DFT results

[r²SCAN] TaNb3Be4B4 (P4_2cm): mass per unit volume = 7.45 g/cm³, energy above the convex hull of competing phases = -1 meV atom⁻¹, energy of cohesion = 6.32 eV atom⁻¹, DOS(E_F) = 0.05 per eV per atom
[r2SCAN+U] CoWO3(BO3) (C2/m) (remark: the magnetic order is undecided): maximum atomic magnetic moment μ_max = 2.80 μB, magnetisation μ_0M = 0.00 T
[r²SCAN] Ti11CrAl6N6 (P31m), (2-1-13) surface plane: surface energy per unit area = 2.05 J/m^2
[r²SCAN] silicon pyrophosphate (P-1): formation energy from the elements = -2.46 eV atom⁻¹
[r²SCAN] Ag2MgI4 (I-42m): V/N = 38.1 Å³/atom
[r²SCAN] silver antimony sulfide (R-3m): V/N = 21.3 Å³/atom [lab value: AgSbS2 (C2/c): volume = 23.17 Å³/atom (diffraction)]
[r2SCAN+rVV10] BaSb2F12 (P-1): magnetization M = 0.00 Bohr magnetons per atom
[r²SCAN] MnIr3Ga2 (P-3m1): elastic shear modulus = 103 GPa, E = 271 GPa
[r2SCAN+rVV10] In2TeSe5 (P1): V/N = 28.5 Å³/atom
[HSE] AlO(NO3) (P61): calculated E_g = 5.26 eV
[r²SCAN] W9Si (Cmmm): mass per unit volume = 17.93 g/cm³, energy above the convex hull of competing phases = 97 meV atom⁻¹, energy of cohesion = 7.59 eV atom⁻¹, DOS(E_F) = 0.46 per eV per atom
[r2SCAN+rVV10] In3Ga2Sb5 (C2): mass per unit volume = 5.67 g/cm³, energy above the convex hull of competing phases = 6 meV atom⁻¹, energy of cohesion = 3.00 eV atom⁻¹
[r2SCAN+rVV10] NiTiTe4 (P-3m1): V/N = 25.0 Å³/atom
[r²SCAN] lanthanum yttrium oxide (Ibca): bulk elastic modulus = 130 GPa
[r²SCAN] PtGaAlO5 (P6_3mc): mass per unit volume = 7.13 g/cm³, energy above the convex hull of competing phases = 140 meV atom⁻¹, energy of cohesion = 5.07 eV atom⁻¹
[r2SCAN+rVV10] Cu2Mo2S5 (P2_1/c): V/N = 17.2 Å³/atom
[r²SCAN] GeSi2N4 (P-3m1): mass per unit volume = 4.30 g/cm³, energy above the convex hull of competing phases = 119 meV atom⁻¹, energy of cohesion = 5.41 eV atom⁻¹
[PBEsol+DMFT at 600 K with a fixed double counting, paramagnetic] Mn2VSi (Fm-3m), double counting: fixed, bands: pbesol, kelvin: 600: PM-state E_gap (DMFT) = 0.0 eV, m*/m_band (DMFT) = 1.44, Sommerfeld coefficient γ per formula unit from DMFT = 11.3 mJ/(mol K²), largest long-lived local moment along one axis in paramagnetic DMFT = 0.34 μB, largest instantaneous local magnetic moment along one axis from DMFT = 1.89 μB
[HSE] TlInSiF6 (Fm-3m): calculated E_g = 4.79 eV
[r²SCAN] Rb3Y2(AsO4)3 (C2/c): V/N = 17.2 Å³/atom
[HSE] Nd2Cu2O5 (Pbam) (remark: 4f levels left out): calculated minimum direct band gap = 3.34 eV
[r2SCAN+U] LiMnTiO4 (P3_121): maximum atomic magnetic moment μ_max = 3.36 μB, magnetisation μ_0M = 0.00 T, FM stabilisation energy against the most favourable competing order = -47 meV per magnetic atom
[HSEsol] Cs2SbBr6 (Fm-3m): formation energy from the elements = -1.24 eV atom⁻¹ [lab value: Cs2SbBr6 (I41/amd): formation enthalpy = -268.3 kcal/mol (298 K)]
[r2SCAN+U] R-phase BFO, (01-12) surface plane: surface energy per unit area = 0.72 J/m^2
[r2SCAN+U] Li3Co2CrO6 (P-3m1): stabilisation energy of spiral magnetic order with respect to the lowest-energy collinear order = 1.9 meV per magnetic atom, magnitude of the spin-spiral wave vector q = 846 ° per nm, spin-spiral wavelength λ = 4 Å, angle away from parallel or antiparallel alignment for the spiral's nearest rotating spins = 60 °
[r²SCAN] TaCoB2 (Pnma): V/N = 9.4 Å³/atom
[r²SCAN] Li6Tc3N6HF2 (P63/mcm), (0001) surface: surface energy per unit area = 1.22 J/m^2
[r²SCAN] Cs4Sb2IBr2Cl9 (I-4m2): V/N = 34.5 Å³/atom
[r2SCAN+U] PtTiF4 (P-1): mass per unit volume = 6.78 g/cm³, energy above the convex hull of competing phases = 65 meV atom⁻¹, DOS(E_F) = 0.34 per eV per atom
[r2SCAN+U] NiCoIr2O6 (Pmn2_1): mass per unit volume = 9.70 g/cm³, DOS(E_F) = 0.334 per eV per atom
[r2SCAN+rVV10] Cu2HgSn2O4 (C2/m): formation energy from the elements = -1.23 eV atom⁻¹
[r²SCAN] Ba2SrGe2 (R3): mass per unit volume = 4.41 g/cm³, energy above the convex hull of competing phases = 89 meV atom⁻¹, energy of cohesion = 3.32 eV atom⁻¹, DOS(E_F) = 0.48 per eV per atom